First-principles data

Crystal & Symmetry & System & Theory & Remark & Volume [Å³ per atom] & lab value \\
\hline
PbCaZrTiO$_6$ & F$\bar{4}$3m, #216 & - & DFT-PBE & - & 13 & - \\
ordered InP$_{0.75}$As$_{0.25}$ & Amm2, #38 & - & DFT-r2SCAN & - & 26 & - \\
Al$_3$NO$_3$ & R$\bar{3}$m, #166 & under uniaxial strain of -1% in the [0001] direction & DFT-PBE & - & 9 & - \\
Na2BaNBr & P4/mmm & - & MACE-MPA-0 (machine-learned potential) & - & 27 & - \\
Mg$_5$Cd$_2$O$_7$ & I4/mmm, #139 & (001) biaxial strain, ε = +1.5% & PET-MAD-S 1.6 (machine-learned potential) & - & 11 & - \\
InCuO & Pma2, #28 & - & optB88-vdW & doubtful: it relaxed to a cell whose proportions differ from the given one's by over 8% & 17 & - \\
InAl$_2$Sb$_3$ & P1, #1 & - & DFT-PBE & doubtful: it relaxed to a cell whose proportions differ from the given one's by over 8% & 32 & - \\
LiZnP & F$\bar{4}$3m, #216 & - & DFT-PBE & - & 16 & volume 16.08 Å³/atom (diffraction) \\
RbLuS2 & R-3m & - & DFT-PBE & - & 27 & volume 26.25 Å³/atom (293 K, diffraction) \\
GeSc$_2$SeTe$_3$ & Imm2, #44 & P = 0.5 GPa & DFT-PBE & - & 28 & - \\
PtPdTe$_2$S$_2$ & Pm, #6 & - & r²SCAN+D3(BJ) & - & 21 & - \\
h-BN & P6$_3$/mmc, #194 & (0001) biaxial strain, ε = -0.75% & DFT (LDA) & - & 8 & unstrained BN (P63/mmc): volume 9.04 Å³/atom (diffraction) \\
ordered Ga$_{0.5}$Al$_{0.5}$Sb & P3m1, #156 & - & MACE-MPA-0+D3(BJ) (machine-learned potential) & - & 29 & - \\
SnSb$_2$O$_6$ & R3, #146 & - & DFT-PBEsol & - & 15 & - \\
CoNiSi$_4$ & P4/mmm, #123 & (001) biaxial strain, ε = -4.5% & DFT-PBEsol & - & 12 & - \\
PrCr4Ge2 & P42/mnm & - & DFT-PBE & - & 16 & - \\